Computed values

Formula & Symmetry & Case & measured & Functional & Remark & Volume per atom [A^3/atom] \\
\hline
Bi4S2TeSeCl4 & Cm & - & - & HSE06+D3 & - & 30.5 \\
Al4 Pb1 Pt1 & P4/mmm, #123 & - & - & BEEF-vdW & - & 21.3 \\
C6H6IP & P21/m & -0.8% uniaxial strain along [010] & - & optB88-vdW & - & 12.8 \\
Al2 S1 Te2 & Imm2, #44 & - & - & DFT-LDA & - & 27.3 \\
Ca1 Cu1 & P6$_3$/mmc, #194 & - & - & SevenNet-l3i5 (machine-learned potential) & - & 27.3 \\
L12 Pt3Sn & Pm-3m & -2% uniaxial strain along [111] & unstrained Pt3Sn (Pm-3m): volume = 16.00 Å³/atom (diffraction) & vdW-DF-cx & - & 16.3 \\
KAuF4 & P4/mmm & - & KAuF4 (I4/mcm): volume = 17.01 Å³/atom (diffraction) & SG4 & - & 19.4 \\
Ga1 Hg2 Li1 Te4 & I$\bar{4}$, #82 & - & - & hybrid DFT (HSE06) & - & 32.3 \\
Ge3Cl8 & F-43c & - & - & HSE06+D3(BJ) & - & 29.5 \\
Pb3 S1 Se2 & P$\bar{3}$m1, #164 & (0001)-plane biaxial strain: +0.75% & - & PET-MAD-S 1.6 (machine-learned potential) & - & 28.8 \\
Cs1 K1 Mg1 Pb1 & P2$_1$/m, #11 & - & - & PET-OMAD-S (machine-learned potential) & - & 42.9 \\
C1 N1 V1 Zr1 & R3m, #160 & under uniaxial strain of -1% in the [0001] direction & - & SevenNet-l3i5 (machine-learned potential) & - & 10.6 \\
Mn1 Pt7 & I4/mmm, #139 & - & - & DFT (r2SCAN) & - & 15.2 \\
MgHg2Zn2S5 & C2221 & - & - & DFT (PBEsol) & - & 22.3 \\
Cu7 Nb1 & Fm$\bar{3}$m, #225 & (001)-plane biaxial strain: +1.6% & - & DFT (PBEsol) & doubtful: the cells may be in different spin or electronic states, so their differences needn't come from the stated change & 12.6 \\
Mg2 Ti5 & C2/m, #12 & under uniaxial strain of +2.25% in the [010] direction & - & DFT (r2SCAN) & - & 18.2 \\